Experimentally, unstrained NbS2 (2H, P63/mmc) has a band gap of 0 eV (a metal, no gap). Calculations on NbS2 [No. 160] (in the unit cell of NbSe2) with HSEsol yield a calculated bandgap of 0.00 eV.

With evGW@r²SCAN, we obtain for SnZnCu2S3Se [No. 1] (uniaxial [010] strain of +2%, laterally clamped) a calculated bandgap of 0.53 eV.

With rSCAN, we obtain for ordered Cs0.5K0.5NaTe [No. 99] a calculated bandgap of 2.38 eV.

With r2SCAN, we obtain for NiRh2ScB [No. 123] (+3% (110) biaxial strain, out-of-plane dimension fixed) a calculated bandgap of 0.00 eV.

With DD-RSH-CAM, we obtain for C2HgN2S2 [No. 12] (external pressure of 0.5 GPa) a calculated bandgap of 4.66 eV.

With HSE06+D3(BJ), we obtain for ordered HfS1.5Te0.5 [No. 156] a calculated bandgap of 0.00 eV.

Calculations on ordered FrMnBr0.5Cl2.5 [No. 38] with DD-RSH-CAM (remark: not the ground state) yield a calculated bandgap of 6.77 eV.

Experimentally, Cs2AgBiBr6 (double perovskite, Fm-3m) has a band gap of 2.19 eV (earlier high-pressure experiment). With TASK, we obtain for Cs2AgBiBr6 [Fm-3m] (at 2 GPa) a calculated bandgap of 2.07 eV.